Simulation summary

* Os$_{4}$ZnAl$_{6}$Si [No. 1], (0 0 1) slab: r²SCAN surface energy 2.09 J/m²
* Zn$_{15}$Ti$_{16}$RuO$_{48}$ [No. 146]: r²SCANh volume 10.2 Å³ per atom
* Pd$_{3}$Pb$_{3}$Bi$_{4}$ [No. 63]: r²SCAN+rVV10 shear modulus 13 GPa, Young's modulus 36 GPa
* LuGa$_{3}$ [No. 194]: BEEF-vdW volume 19.1 Å³ per atom [experimental value: LuGa3 (Pm-3m): volume 18.11 Å³/atom (diffraction)]
* Fe3Ni2Si3 [P63/mcm], (10-12) surface: r²SCAN (remark: on (10−12), O next to Si, H to Ni) barrier to splitting gaseous H2O in r2SCAN 0.16 eV, barrier to splitting adsorbed H2O in r2SCAN 0.60 eV, transition-state energy for splitting H2O in r2SCAN 0.16 eV, energy of H2O's fragments side by side in r2SCAN -1.34 eV
* Zr$_{5}$ZnSn$_{3}$ [No. 193]: r²SCAN mean linear thermal expansion at 300 K in the full quasi-harmonic approximation by r2SCAN 9.3 10⁻⁶/K, share of the positive part of the expansion at 300 K that modes with a negative Grüneisen parameter cancel, by r2SCAN 0.00 %
* NaIn$_{3}$Se$_{3}$ [No. 58]: the study of doping limits (r²SCAN+rVV10, against HSE06's band edges) p-type doping limit above the valence-band top -0.07 eV, n-type doping limit below the conduction-band bottom 0.36 eV
* MgCN$_{2}$ (magnesium carbodiimide) [No. 122], (1 0 0) slab: r²SCAN+rVV10 (remark: may be polar) surface energy 3.49 J/m²